Computed values

Lu12Cr2Sn3 in I4/mmm was studied in PBE, where its volume per atom equals 25.9 Å³ per atom.

Within HSE06, ScB<sub>3</sub>N<sub>4</sub> in P-6m2 (in the AlB<sub>3</sub>N<sub>4</sub> lattice) is found to have a calculated electronic band gap of 0.00 eV.

Within PET-MAD-S 1.6 (machine-learned potential), Cu<sub>5</sub>Mg<sub>2</sub> in I4/mmm is found to have a G<sub>Hill</sub> of 34.24 GPa, a Hill-averaged Young's modulus of 90.78 GPa, an elastic stiffness c11 of 101.8 GPa, an elastic stiffness c12 of 87.68 GPa, an elastic stiffness c13 of 75.76 GPa and an elastic stiffness c33 of 100.4 GPa.

Within PBEsol, CdAgMg<sub>2</sub> in Fm-3m (pressure: 4 GPa) is found to have a lowest zone-center optical phonon frequency (negative if imaginary) of 92.45 cm⁻¹.

Within PBE, ordered Sn<sub>0.25</sub>Si<sub>0.75</sub>O<sub>2</sub> in C2/m is found to have a minimum first-shell distance around Sn of 2.017 Å and a longest center-to-vertex distance in the Sn coordination polyhedron of 2.066 Å.

Ti<sub>2</sub>TaHfSi<sub>4</sub> in Pmm2 (pressure: 3 GPa) was studied in PBEsol, where its calculated electronic band gap equals 0.00 eV.

Within PET-OMat-S (machine-learned potential), ordered Mg<sub>0.5</sub>Zn<sub>0.5</sub>O in I-42d is found to have an elastic stiffness c44 of 69.43 GPa.

Within PET-MAD-S 1.6 (machine-learned potential), Hf<sub>3</sub>SiSe<sub>8</sub> in C2/m is found to have a volume per atom of 24.1 Å³ per atom.

magnesium peroxide in R-3m (under +5.4% shear between [1-100] and [0001]) was studied in PBEsol, where its strain energy per atom equals 5.190 meV per atom and its stress in shear equals 3.110 GPa.

Within vdW-DF-cx, RuTiPb<sub>2</sub>O<sub>6</sub> in Pmm2 ((001) in-plane biaxial strain of +0.8%) is found to have a largest single-site spin moment (m<sub>max</sub>) of 0.358 μB.

Within PBE0, Ge3Si3N8 in Pm is found to have a calculated direct gap E<sub>g</sub>,dir of 5.646 eV.

ordered In<sub>0.5</sub>Ga<sub>1.5</sub>O<sub>3</sub> in R3 (uniaxial strain ε = +0.75% along [0001]) was studied in PET-OMAD-S (machine-learned potential), where its strain energy per atom equals 0.439 meV per atom and its uniaxial stress (+ tensile, − compressive) equals 1.792 GPa.

Within revPBE, GaCsF<sub>4</sub> in I-4m2 is found to have a CBM effective mass of 0.72 m0.

MoWNb in P3m1 ((0001) in-plane biaxial strain of -2%) was studied in PET-OMat-S (machine-learned potential), where its strain energy per atom equals 12.61 meV per atom and its average in-plane stress (tensile positive) equals -6.194 GPa.

InGa2Al2As5 in Cm (-1% biaxial strain in the (001) plane) was studied in PET-OMAD-S (machine-learned potential), where its volume per atom equals 23.5 Å³ per atom.

Within PBEsol, TiO2 in P3221 (remark: doubtful) is found to have a harmonic average of the effective mass of holes over crystal directions of 1.633 m0. In experiments on TiO2 (anatase, I41/amd), the hole mass is 0.8 m_e (298 K).

L12 PdAu3 in Pm-3m (-3% uniaxial strain along [001]) was studied in EAM (force field) (remark: without LO-TO splitting), where its highest phonon wavenumber at q = 0 (without LO–TO splitting) equals 150 cm⁻¹.

HfSSe in P3m1 (uniaxial strain ε = +0.75% along [1-100]) was studied in PBE+D3(BJ), where its average lateral strain equals -0.130 %.

Within PBEsol, cesium copper tribromide in C222<sub>1</sub> ((010) in-plane biaxial strain of -0.5%) is found to have a strain energy per atom of 0.201 meV per atom and an average in-plane stress (tensile positive) of -0.166 GPa.

CoRu<sub>4</sub> in P-3m1 was studied in PBE, where its D<sub>calc</sub> equals 11.59 g/cm^3, its average nearest-neighbor distance equals 2.596 Å, its unit-cell parameter a equals 2.700 Å, its c-axis length equals 21.03 Å and its avg. NN distance at the Co site (12 neighbors) equals 2.607 Å.

Within PBEsol, Al<sub>4</sub>CuCoO<sub>8</sub> in F-43m is found to have a largest single-site spin moment (m<sub>max</sub>) of 2.526 μB.

Within PBEsol, Cu<sub>2</sub>NF in P-4m2 ((001) in-plane biaxial strain of -1.6%) is found to have a near-Fermi-level density of states (DOS, window half-width ≈ 0.2 eV) of 0.322 states/eV per atom and an average Fermi velocity of 3.529 10⁵ m/s.

WHfN<sub>2</sub> in P-6 was studied in PBE, where its unit-cell parameter a equals 5.253 Å, its c-axis length equals 5.856 Å, its D<sub>calc</sub> equals 13.89 g/cm^3, its average nearest-neighbor distance equals 2.101 Å, its minimum first-shell distance around N equals 2.017 Å and its longest center-to-vertex distance in the N coordination polyhedron equals 2.226 Å.

Within MACE-MPA-0 (machine-learned potential), SnSiO<sub>3</sub> in R32 (remark: without LO-TO splitting) is found to have a highest phonon wavenumber at q = 0 (without LO–TO splitting) of 730 cm⁻¹.

Within PBE, NiCdO<sub>2</sub> in R-3m (in the MgNiO<sub>2</sub> lattice) is found to have a largest single-site spin moment (m<sub>max</sub>) of 1.531 μB.

Within MACE-MPA-0 (machine-learned potential), MoGePt in I4mm (remark: doubtful: it relaxed to a cell whose proportions differ from the given one's by over 8%; without LO-TO splitting) is found to have a highest phonon wavenumber at q = 0 (without LO–TO splitting) of 155 cm⁻¹.

Within r2SCAN, Cu2CoSnSe4 in Fmm2 is found to have a near-Fermi-level density of states (DOS, window half-width ≈ 0.4 eV) of 0.217 states/eV per atom and a largest single-site spin moment (m<sub>max</sub>) of 2.181 μB.

Within PET-MAD-S 1.6 (machine-learned potential), SnPtAlLi in F-43m is found to have a volume per atom of 16.1 Å³ per atom.

Sr2NBr in R-3m was studied in HSE06@PBE, where its calculated direct gap E<sub>g</sub>,dir equals 3.064 eV.

GeV<sub>3</sub>C<sub>3</sub>Sn in Pmm2 (pressure: 4 GPa) was studied in PBEsol, where its longest center-to-vertex distance in the C coordination polyhedron equals 2.123 Å and its dilatation ΔV/V equals -2.694 %.

Within PBE, cubic barium titanate in Pm-3m ((110) in-plane biaxial strain of +1.6%) is found to have a calculated direct gap E<sub>g</sub>,dir of 1.787 eV. In experiments on unstrained BaTiO3 (Pm-3m), the band gap is 3.41 eV (thermal gap from high-temperature equilibrium conductivity (above 600 C), conductivity minimum vs PO2).

orthorhombic SiS2 in Ibam was studied in PET-OMAD-S+D3(BJ) (machine-learned potential), where its volume per atom equals 22.2 Å³ per atom. As measured, it has a volume of 24.96 Å³/atom (diffraction).